wurtzite beryllium sulphide
functional: DFT (PBEsol)
bulk modulus: 97 GPa
experimental value: BeS (F-43m): bulk modulus = 105 GPa

wurtzite zinc(II) oxide, at 4 GPa
functional: PET-OMAD-S (machine-learned potential)
bulk modulus: 160 GPa
experimental value: ZnO (wurtzite, P63mc) at ambient pressure: bulk modulus = 142.4 GPa

beta-nickel monoaluminide, at 7.5 GPa
functional: DFT (PBEsol)
bulk modulus: 206 GPa
experimental value: NiAl (Pm-3m) at ambient pressure: bulk modulus = 158 GPa

LaYSn$_{6}$ [Fm$\bar{3}$m, cubic]
functional: DFT-LDA
bulk modulus: 70 GPa

RbYS$_{2}$ [R$\bar{3}$m, rhombohedral]
functional: DFT-LDA
bulk modulus: 52 GPa

TiSiC2 [P-4m2], -2% biaxial strain in the (110) plane
functional: DFT (PBEsol)
bulk modulus: 199 GPa

A15 trivanadium silicide
functional: DFT (PBEsol)
bulk modulus: 209 GPa
experimental value: bulk modulus = 176 GPa (300 K)

gamma-TiAl [P4/mmm]
functional: PET-OMAD-S (machine-learned potential)
bulk modulus: 107 GPa
experimental value: TiAl (γ, P4/mmm): bulk modulus = 110 GPa (298 K)